Simulation summary

* sulvanite-type copper tantalum sulfide: DD-r2SCANH with spin-orbit coupling calculated energy band gap 3.20 eV [measured: band gap = 2.83 eV (powder, optical spectroscopy)]
* CsLaMnSe3 in Cmcm: r2SCAN+rVV10 density ρ 4.75 g/cm^3, formation energy ΔE_cp relative to the most competing phases 22 meV per atom, cohesive energy 4.48 eV/atom
* hexagonal TiU3Sb5 in P6_3/mcm: r2SCAN+rVV10 density ρ 10.04 g/cm^3, formation energy ΔE_cp relative to the most competing phases -64 meV per atom, cohesive energy 4.78 eV/atom, electronic density of states at the Fermi level N(E_F) 0.66 per eV per atom
* hexagonal Sn2MnLu6 in P-62m: r²SCAN V/N 26.0 Å3/atom
* tetragonal SnHgBaTe4 in I-4: r2SCAN+rVV10 magnetization M 0.00 Bohr magnetons per atom
* hexagonal Gd2RbAsS2 in P6_3/mmc: GGA-PBE density ρ 5.36 g/cm^3, cohesive energy 4.58 eV/atom
* Ba2CaWO6 in Fm-3m: an optimally tuned hybrid (PBE-based) tuned amount of Fock exchange in the short range 22.2 %, position variance ⟨r²⟩ − ⟨r⟩² of the tuning Wannier function 1.44 Å²
* tetragonal Ni3MnH2 in P4/mmm: r²SCAN ΔH_f -0.11 eV/atom